First-principles data

magnesium nitride chloride in R-3m
functional: PBEsol, quasi-harmonic to first order
direction-averaged linear CTE at room temperature from PBEsol: 17.2 ppm/°C
DFT-PBEsol average linear TEC in the range 300–1000 K: 18.9 ppm/°C
PBEsol Grüneisen parameter γ at room temperature: 1.72
PBEsol temperature derivative of pressure at constant volume at room temperature: 4.20 MPa/K

layered perovskite MgRb2F4
functional: PBEsol, quasi-harmonic to first order
direction-averaged linear CTE at room temperature from PBEsol: 26.7 ppm/°C
PBEsol Grüneisen parameter γ at room temperature: 1.43
PBEsol temperature derivative of pressure at constant volume at room temperature: 3.28 MPa/K

ScY2C4S in Imm2
functional: PBEsol, quasi-harmonic to first order
direction-averaged linear CTE at room temperature from PBEsol: 10.3 ppm/°C
DFT-PBEsol average linear TEC in the range 300–1000 K: 11.6 ppm/°C
PBEsol Grüneisen parameter γ at room temperature: 1.60

Sc2Ti2B5C in P-3m1
functional: PBEsol, quasi-harmonic to first order
direction-averaged linear CTE at room temperature from PBEsol: 5.2 ppm/°C
DFT-PBEsol average linear TEC in the range 300–1000 K: 7.1 ppm/°C
PBEsol Grüneisen parameter γ at room temperature: 1.02
PBEsol temperature derivative of pressure at constant volume at room temperature: 2.66 MPa/K

CuYSi in P6_3/mmc
functional: PBEsol, quasi-harmonic to first order
direction-averaged linear CTE at room temperature from PBEsol: 8.8 ppm/°C
DFT-PBEsol average linear TEC in the range 300–1000 K: 9.6 ppm/°C
PBEsol Grüneisen parameter γ at room temperature: 1.18
PBEsol temperature derivative of pressure at constant volume at room temperature: 2.52 MPa/K
axial thermal expansivity αa at room temperature using the PBEsol functional: 12.0 ppm/°C
PBEsol linear thermal expansion coefficient along the b axis at room temperature: 12.0 ppm/°C

Mo2VC2 in Cmc2_1
functional: PBEsol, quasi-harmonic to first order
direction-averaged linear CTE at room temperature from PBEsol: 5.0 ppm/°C
DFT-PBEsol average linear TEC in the range 300–1000 K: 6.2 ppm/°C
PBEsol Grüneisen parameter γ at room temperature: 1.51
PBEsol temperature derivative of pressure at constant volume at room temperature: 4.25 MPa/K

Hf5Zn2O11F2 in P1
functional: PBEsol, quasi-harmonic to first order
direction-averaged linear CTE at room temperature from PBEsol: 8.2 ppm/°C
DFT-PBEsol average linear TEC in the range 300–1000 K: 9.5 ppm/°C
PBEsol Grüneisen parameter γ at room temperature: 1.53
PBEsol temperature derivative of pressure at constant volume at room temperature: 4.44 MPa/K

CsBaBi in P63/mmc
functional: PBEsol, quasi-harmonic to first order
direction-averaged linear CTE at room temperature from PBEsol: 26.5 ppm/°C
PBEsol Grüneisen parameter γ at room temperature: 1.67
PBEsol temperature derivative of pressure at constant volume at room temperature: 1.63 MPa/K

LiSr2Mg2N3 in P63/mmc
functional: PBEsol, quasi-harmonic to first order
direction-averaged linear CTE at room temperature from PBEsol: 15.1 ppm/°C
DFT-PBEsol average linear TEC in the range 300–1000 K: 16.8 ppm/°C
PBEsol Grüneisen parameter γ at room temperature: 1.62

cobalt phosphosulphide in Pca2_1
functional: PBEsol, quasi-harmonic to first order
direction-averaged linear CTE at room temperature from PBEsol: 6.7 ppm/°C
DFT-PBEsol average linear TEC in the range 300–1000 K: 7.8 ppm/°C
PBEsol Grüneisen parameter γ at room temperature: 1.34
PBEsol temperature derivative of pressure at constant volume at room temperature: 3.52 MPa/K

ZrY2O5 in P2_1/m
functional: PBEsol, quasi-harmonic to first order
direction-averaged linear CTE at room temperature from PBEsol: 8.8 ppm/°C
DFT-PBEsol average linear TEC in the range 300–1000 K: 10.0 ppm/°C
PBEsol Grüneisen parameter γ at room temperature: 1.61

Lu3TaO4N2 in P1
functional: PBEsol, quasi-harmonic to first order
direction-averaged linear CTE at room temperature from PBEsol: 6.5 ppm/°C
DFT-PBEsol average linear TEC in the range 300–1000 K: 7.5 ppm/°C
PBEsol Grüneisen parameter γ at room temperature: 1.31
PBEsol temperature derivative of pressure at constant volume at room temperature: 3.20 MPa/K

Cd2CN2F2 in P2/m
functional: PBEsol, quasi-harmonic to first order
direction-averaged linear CTE at room temperature from PBEsol: 11.7 ppm/°C
DFT-PBEsol average linear TEC in the range 300–1000 K: 12.8 ppm/°C
PBEsol Grüneisen parameter γ at room temperature: 0.41

YLuLi2O4 in P2_1/m
functional: PBEsol, quasi-harmonic to first order
direction-averaged linear CTE at room temperature from PBEsol: 10.0 ppm/°C
DFT-PBEsol average linear TEC in the range 300–1000 K: 11.8 ppm/°C
PBEsol Grüneisen parameter γ at room temperature: 1.36
PBEsol temperature derivative of pressure at constant volume at room temperature: 3.73 MPa/K

tetragonal barium tungsten oxide
functional: PBEsol, quasi-harmonic to first order
direction-averaged linear CTE at room temperature from PBEsol: 12.3 ppm/°C
DFT-PBEsol average linear TEC in the range 300–1000 K: 13.1 ppm/°C
PBEsol Grüneisen parameter γ at room temperature: 1.15
PBEsol temperature derivative of pressure at constant volume at room temperature: 2.26 MPa/K
measured: linear thermal expansion coefficient 23 10⁻⁶/K (single crystal, along c, 298.15 to 573.15 K)

Y3Tc5NiSi6 in F222
functional: PBEsol, quasi-harmonic to first order
direction-averaged linear CTE at room temperature from PBEsol: 6.7 ppm/°C
DFT-PBEsol average linear TEC in the range 300–1000 K: 7.4 ppm/°C
PBEsol Grüneisen parameter γ at room temperature: 1.33
axial thermal expansivity αa at room temperature using the PBEsol functional: 12.2 ppm/°C
PBEsol linear thermal expansion coefficient along the b axis at room temperature: -8.5 ppm/°C
αc (300 K, PBEsol): 16.4 ppm/°C

Pt5Sc2Pa2Lu in Cmcm
functional: PBEsol, quasi-harmonic to first order
direction-averaged linear CTE at room temperature from PBEsol: 8.5 ppm/°C
DFT-PBEsol average linear TEC in the range 300–1000 K: 8.9 ppm/°C
PBEsol Grüneisen parameter γ at room temperature: 1.58
PBEsol temperature derivative of pressure at constant volume at room temperature: 3.26 MPa/K

AlSrSiN3 in P2_1
functional: PBEsol, quasi-harmonic to first order
direction-averaged linear CTE at room temperature from PBEsol: 3.8 ppm/°C
DFT-PBEsol average linear TEC in the range 300–1000 K: 5.4 ppm/°C
PBEsol Grüneisen parameter γ at room temperature: 0.81

ZrZnLu2O6 in Cmc2_1
functional: PBEsol, quasi-harmonic to first order
direction-averaged linear CTE at room temperature from PBEsol: 8.2 ppm/°C
DFT-PBEsol average linear TEC in the range 300–1000 K: 9.5 ppm/°C
PBEsol Grüneisen parameter γ at room temperature: 1.55
PBEsol temperature derivative of pressure at constant volume at room temperature: 4.27 MPa/K

LaRhGe3 in I4mm
functional: PBEsol, quasi-harmonic to first order
direction-averaged linear CTE at room temperature from PBEsol: 10.1 ppm/°C
DFT-PBEsol average linear TEC in the range 300–1000 K: 10.5 ppm/°C
PBEsol Grüneisen parameter γ at room temperature: 1.58
PBEsol temperature derivative of pressure at constant volume at room temperature: 3.23 MPa/K

ZrCuAl2 in R-3m
functional: PBEsol, quasi-harmonic to first order
direction-averaged linear CTE at room temperature from PBEsol: 10.6 ppm/°C
DFT-PBEsol average linear TEC in the range 300–1000 K: 11.4 ppm/°C
PBEsol Grüneisen parameter γ at room temperature: 1.68
PBEsol temperature derivative of pressure at constant volume at room temperature: 3.97 MPa/K

U3Na2F12 in P3
functional: PBEsol, quasi-harmonic to first order
direction-averaged linear CTE at room temperature from PBEsol: 18.8 ppm/°C
PBEsol Grüneisen parameter γ at room temperature: 1.06
PBEsol temperature derivative of pressure at constant volume at room temperature: 2.94 MPa/K

In3Hf4 in P6/mmm
functional: PBEsol, quasi-harmonic to first order
direction-averaged linear CTE at room temperature from PBEsol: 9.9 ppm/°C
DFT-PBEsol average linear TEC in the range 300–1000 K: 10.2 ppm/°C
PBEsol Grüneisen parameter γ at room temperature: 1.74
axial thermal expansivity αa at room temperature using the PBEsol functional: 9.0 ppm/°C
PBEsol linear thermal expansion coefficient along the b axis at room temperature: 9.0 ppm/°C
αc (300 K, PBEsol): 11.8 ppm/°C

Zn2Ru6Li3P6 in I4/mmm
functional: PBEsol, quasi-harmonic to first order
direction-averaged linear CTE at room temperature from PBEsol: 9.4 ppm/°C
DFT-PBEsol average linear TEC in the range 300–1000 K: 10.5 ppm/°C
PBEsol Grüneisen parameter γ at room temperature: 1.47
PBEsol temperature derivative of pressure at constant volume at room temperature: 3.70 MPa/K

TiHfB4 in P6/mmm
functional: PBEsol, quasi-harmonic to first order
direction-averaged linear CTE at room temperature from PBEsol: 4.9 ppm/°C
DFT-PBEsol average linear TEC in the range 300–1000 K: 6.8 ppm/°C
PBEsol Grüneisen parameter γ at room temperature: 1.34
PBEsol temperature derivative of pressure at constant volume at room temperature: 3.75 MPa/K

TbKO2 in R-3m
functional: PBEsol, quasi-harmonic to first order
direction-averaged linear CTE at room temperature from PBEsol: 13.6 ppm/°C
PBEsol Grüneisen parameter γ at room temperature: 1.51
PBEsol temperature derivative of pressure at constant volume at room temperature: 3.39 MPa/K
axial thermal expansivity αa at room temperature using the PBEsol functional: 10.2 ppm/°C
PBEsol linear thermal expansion coefficient along the b axis at room temperature: 10.2 ppm/°C
αc (300 K, PBEsol): 20.5 ppm/°C

Pt3CaO6 in Cmmm
functional: PBEsol, quasi-harmonic to first order
direction-averaged linear CTE at room temperature from PBEsol: 5.6 ppm/°C
DFT-PBEsol average linear TEC in the range 300–1000 K: 7.2 ppm/°C
PBEsol Grüneisen parameter γ at room temperature: 1.27

magnesium metaborate in Ama2
functional: PBEsol, quasi-harmonic to first order
direction-averaged linear CTE at room temperature from PBEsol: 5.4 ppm/°C
DFT-PBEsol average linear TEC in the range 300–1000 K: 7.8 ppm/°C
PBEsol Grüneisen parameter γ at room temperature: 0.98

AgBS2 in I-42d
functional: PBEsol, quasi-harmonic to first order
direction-averaged linear CTE at room temperature from PBEsol: 7.0 ppm/°C
PBEsol Grüneisen parameter γ at room temperature: 1.00
PBEsol temperature derivative of pressure at constant volume at room temperature: 2.13 MPa/K
axial thermal expansivity αa at room temperature using the PBEsol functional: 18.3 ppm/°C
PBEsol linear thermal expansion coefficient along the b axis at room temperature: 18.3 ppm/°C
αc (300 K, PBEsol): -15.5 ppm/°C

GaRh2NaP in I4mm
functional: PBEsol, quasi-harmonic to first order
direction-averaged linear CTE at room temperature from PBEsol: 10.7 ppm/°C
DFT-PBEsol average linear TEC in the range 300–1000 K: 11.5 ppm/°C
PBEsol Grüneisen parameter γ at room temperature: 1.43
axial thermal expansivity αa at room temperature using the PBEsol functional: 9.3 ppm/°C
PBEsol linear thermal expansion coefficient along the b axis at room temperature: 9.3 ppm/°C
αc (300 K, PBEsol): 13.6 ppm/°C

NaLuO2 in R-3m
functional: PBEsol, quasi-harmonic to first order
direction-averaged linear CTE at room temperature from PBEsol: 15.2 ppm/°C
PBEsol Grüneisen parameter γ at room temperature: 1.48
PBEsol temperature derivative of pressure at constant volume at room temperature: 3.98 MPa/K
axial thermal expansivity αa at room temperature using the PBEsol functional: 10.7 ppm/°C
PBEsol linear thermal expansion coefficient along the b axis at room temperature: 10.7 ppm/°C
αc (300 K, PBEsol): 24.1 ppm/°C

Li2NaAs in Fm-3m
functional: PBEsol, quasi-harmonic to first order
direction-averaged linear CTE at room temperature from PBEsol: 34.9 ppm/°C
PBEsol Grüneisen parameter γ at room temperature: 1.57
PBEsol temperature derivative of pressure at constant volume at room temperature: 3.54 MPa/K